Calculated properties

PET-OMat-S (machine-learned potential) gives Sn3TlN (Pm-3m) (remark: doubtful: the cell is unstable against strain in DFT) an elastic stiffness coefficient c11 of 68.20 GPa, an elastic stiffness coefficient c12 of 49.81 GPa and an elastic stiffness coefficient c44 of -0.69 GPa.
GGA-PBE gives Nb (Fm-3m) (remark: doubtful: the cell is unstable against strain in DFT) an elastic stiffness coefficient c11 of -21.22 GPa, an elastic stiffness coefficient c12 of 257.5 GPa and an elastic stiffness coefficient c44 of -58.87 GPa.
GFN1-xTB (tight binding) predicts that ordered PbS0.25Se0.5Te0.25 (R3m) has an elastic stiffness coefficient c11 of 146.5 GPa, an elastic stiffness coefficient c12 of 52.99 GPa, an elastic stiffness coefficient c13 of 72.45 GPa, an elastic stiffness coefficient c33 of 84.09 GPa and an elastic stiffness coefficient c44 of 9.52 GPa.
GGA-PBEsol predicts that AgNO3 (R3m) has an elastic stiffness coefficient c11 of 81.45 GPa, an elastic stiffness coefficient c12 of 68.28 GPa, an elastic stiffness coefficient c13 of 19.84 GPa, an elastic stiffness coefficient c33 of 44.43 GPa and an elastic stiffness coefficient c44 of 1.04 GPa.
PET-OMat-S (machine-learned potential) gives Mg4Bi2Se (P4/mmm) (remark: doubtful: the cell is unstable against strain in DFT) an elastic stiffness coefficient c11 of 63.93 GPa, an elastic stiffness coefficient c12 of 7.68 GPa, an elastic stiffness coefficient c13 of 9.98 GPa, an elastic stiffness coefficient c33 of 83.69 GPa and an elastic stiffness coefficient c44 of 17.56 GPa.
GGA-PBE gives ordered PbHf0.5Ti0.5O3 (R3m) (remark: doubtful: the cell is unstable against strain in DFT) an elastic stiffness coefficient c11 of 226.9 GPa, an elastic stiffness coefficient c12 of 101.5 GPa, an elastic stiffness coefficient c13 of 63.94 GPa, an elastic stiffness coefficient c33 of 189.4 GPa and an elastic stiffness coefficient c44 of -1.76 GPa.
PET-OMat-S+D3(BJ) (machine-learned potential) predicts that ordered Mg0.5Zn1.5PbSe3 (P31m) has an elastic stiffness coefficient c11 of 52.51 GPa, an elastic stiffness coefficient c12 of 26.99 GPa, an elastic stiffness coefficient c13 of 29.42 GPa, an elastic stiffness coefficient c33 of 72.93 GPa and an elastic stiffness coefficient c44 of -23.85 GPa.
GGA-PBEsol predicts that MgPbS2 (P-4m2) (remark: doubtful: the cell is unstable against strain in DFT) has an elastic stiffness coefficient c11 of 59.02 GPa, an elastic stiffness coefficient c12 of 33.10 GPa, an elastic stiffness coefficient c13 of 44.47 GPa, an elastic stiffness coefficient c33 of 59.85 GPa and an elastic stiffness coefficient c44 of -21.44 GPa.
GGA-PBE predicts that GeTiO4 (F-43m) (on the lattice of GeSiO4) has an elastic stiffness coefficient c11 of 189.9 GPa, an elastic stiffness coefficient c12 of 202.0 GPa and an elastic stiffness coefficient c44 of -4.09 GPa.
MACE-MPA-0 (machine-learned potential) predicts that Heusler AuCuZn2 (Fm-3m) has an elastic stiffness coefficient c11 of 111.7 GPa, an elastic stiffness coefficient c12 of 116.0 GPa and an elastic stiffness coefficient c44 of 50.88 GPa.
DFT-LDA gives IrCu3 (Fm-3m) (remark: doubtful: the cell is unstable against strain in DFT) an elastic stiffness coefficient c11 of 224.5 GPa, an elastic stiffness coefficient c12 of 238.4 GPa and an elastic stiffness coefficient c44 of 120.9 GPa.
DFT-LDA predicts that cuprite Cu2O (remark: doubtful) has an elastic stiffness coefficient c11 of 156.4 GPa, an elastic stiffness coefficient c12 of 141.6 GPa, a Voigt-Reuss-Hill Poisson ratio ν_VRH of 0.484, a polycrystalline P-wave velocity of 4.846 km/s, a transverse acoustic velocity v_T in polycrystalline form of 0.840 km/s and a Debye temperature derived from elastic moduli of 124.2 K. In the lab, Cu2O (Pn-3m) shows a C11 of 121 GPa, a C12 of 105 GPa (cuprite, simple cubic, quoted earlier experiment), a Poisson's ratio of 0.453 (Cu2O type, 293 K, Hill average from single-crystal elastic constants, ultrasonic pulse), a longitudinal speed of sound of 4.5 km/s (single crystal) and a Debye temperature of 181 K (from elastic constants).